Simulation summary

With DFT-PBEsol, we obtain for NbMnN [I-4m2] (on the lattice of VMnN) a density of states within about 0.2 eV of the Fermi level of 0.487 states/eV per atom, a spin polarisation near the Fermi level of -2.01 % and a largest spin moment on one atom of 1.791 μB. Calculations on GeSi3O8 [C2/m, monoclinic] (biaxial ε∥ = -1.5%, (100) plane) with rigid-ion Morse (force field) yield a volume of 8.5 Å³/atom. With DFT-PBE, we obtain for W3MoTe8 [Imm2, orthorhombic] (remark: doubtful: it includes the strain energy of another functional's geometry) an energy of formation of -0.05 eV/atom. With DFT-r2SCAN, we obtain for LiFeP [P4/nmm, tetragonal] (uniaxial strain ε = +1.5% along [001]) a volume of 13.3 Å³/atom. Calculations on Hf3ZrO8 [Amm2, orthorhombic] (uniaxial strain ε = +3% along [001]) with BLYP yield a volume of 12.2 Å³/atom. With PET-OMat-S+D3(BJ) (machine-learned potential), we obtain for ScSbSTe2 [R3m] (on the lattice of InSbSTe2) a shear modulus (Hill average) of 17.70 GPa, a Young's modulus (Hill average) of 44.74 GPa, an elastic constant C11 of 55.03 GPa, an elastic constant C12 of 23.92 GPa, an elastic constant C13 of 19.75 GPa and an elastic constant C33 of 48.78 GPa. Calculations on GaAl [R-3m, rhombohedral] with DFT-PBEsol yield a volume of 16.7 Å³/atom. With DFT-r2SCAN, we obtain for orthorhombic Ca3Mn2O7 [Cmc21, orthorhombic] (uniaxially strained by +3% along [001], zero transverse strain) (remark: doubtful) a hole mass (harmonic mean over directions) of 3.603 m_e. Calculations on Pb2Si3C3Sn2 [R3m] (at 12 GPa) with DFT-PBEsol yield a density of states within about 0.2 eV of the Fermi level of 0.271 states/eV per atom. Calculations on Na2PdI6 [I4/mmm] with HSE03 yield a calculated smallest direct gap of 0.969 eV. With DFT-PBE, we obtain for hexagonal tungsten(VI) oxide [P6/mmm, hexagonal] a volume of 15.2 Å³/atom. In experiments on WO3 (P6/mmm), the volume is 14.99 Å³/atom (diffraction). Calculations on W2MoO9 [Cmmm, orthorhombic] with DFT-PBE (remark: doubtful: it includes the strain energy of another functional's geometry) yield an energy of formation of -2.11 eV/atom. Calculations on defect chalcopyrite CdGa2Te4 [I-4] with DFT-PBE yield an elastic constant C33 of 40.02 GPa, an elastic constant C44 of 21.53 GPa, a Poisson's ratio (Hill average) of 0.248, a longitudinal speed of sound in a polycrystal of 2.911 km/s, a transverse speed of sound in a polycrystal of 1.686 km/s and an elastic Debye temperature of 172.5 K. Calculations on tetragonal strontium dicarbide with DFT-PBEsol yield a lowest optical phonon at the zone centre (negative if imaginary) of 194.6 cm⁻¹ and a mean electronic relative permittivity of 3.724. Calculations on Ir2Pd [I4/mmm] (-3% uniaxial strain along [001], other dimensions held) with DFT-PBE yield a mean distance to the nearest neighbour of 2.677 Å, a shortest distance from Ir to its first shell of neighbours of 2.640 Å and a longest distance from Ir to its first shell of neighbours of 2.755 Å. Calculations on CuAu-I GaAlAs2 (uniaxial strain ε = +2% along [001]) with GFN1-xTB (tight binding) (remark: without LO-TO splitting) yield a top optical phonon of 327 cm-1. Calculations on rutile-type tantalum dioxide with DFT-PBEsol (remark: doubtful: it includes the strain energy of another functional's geometry) yield an energy of formation of -2.63 eV/atom. With PET-OMat-S (machine-learned potential), we obtain for Ga2AlSbAs2 [Cm, monoclinic] (remark: without LO-TO splitting) a top optical phonon of 338 cm-1. Calculations on Sc2AlInN4 [C2, monoclinic] with DFT-PBEsol yield a density of 5.480 g/cm³, a mean distance to the nearest neighbour of 2.145 Å, a lattice constant a of 6.218 Å, a lattice constant b of 12.56 Å, a lattice constant c of 5.429 Å and a β of the conventional cell of 124.7 °. With DFT-PBEsol, we obtain for Co2PtCuAl2 [P-4m2, tetragonal] a volume of 15.1 Å³/atom. Calculations on Ag3Sb [Pmm2] (+0.5% biaxial strain in the (001) plane) with PET-OMAD-S (machine-learned potential) yield an energy relative to the unstrained cell of 0.226 meV/atom and a mean in-plane stress, positive in tension of 0.382 GPa. With DFT-PBEsol, we obtain for Ge4SSe2Te [Pmm2] an energy of formation of -0.20 eV/atom. With PET-OMat-S (machine-learned potential), we obtain for B2NAs [P3m1, trigonal] a volume of 9.9 Å³/atom. With TPSS, we obtain for AlSb [F-43m] a volume of 29.9 Å³/atom. In experiments on it, the volume is 28.86 Å³/atom (diffraction). With mBJ, we obtain for ScLuO3 [R32] a calculated band gap of 5.33 eV. With DFT-PBE, we obtain for TbCoNiP3 [I4/mmm, tetragonal] a lattice constant a of 3.920 Å and a lattice constant c of 22.47 Å. With SCAN, we obtain for PZT 50/50 [Pmm2, orthorhombic] (biaxial ε∥ = +0.5%, (001) plane) a volume of 13.8 Å³/atom. With MACE-MPA-0 (machine-learned potential), we obtain for Fe4Ni [R-3m] (remark: without LO-TO splitting) a top optical phonon of 231 cm-1. With DFT (LDA), we obtain for MoCo2B4 [Immm, orthorhombic] (uniaxial strain ε = -2% along [001]) a volume of 7.8 Å³/atom. In the lab, unstrained MoCo2B4 (Immm) shows a volume of 8.34 Å³/atom (diffraction). With Tersoff (force field), we obtain for SiGe [Cm] a volume of 21.3 Å³/atom. Calculations on SnSSe [P3m1, trigonal] (biaxial ε∥ = -0.8%, (0001) plane) with r²SCANh yield a calculated band gap of 1.10 eV. Measurements on SnSSe (alloy, P-3m1) find a band gap of 1.59 eV (nanostructure, diffuse reflectance). Calculations on K4Cd2CS2 [P4/mmm, tetragonal] (pressure: 2 GPa) with DFT-PBE yield a volume of 25.6 Å³/atom.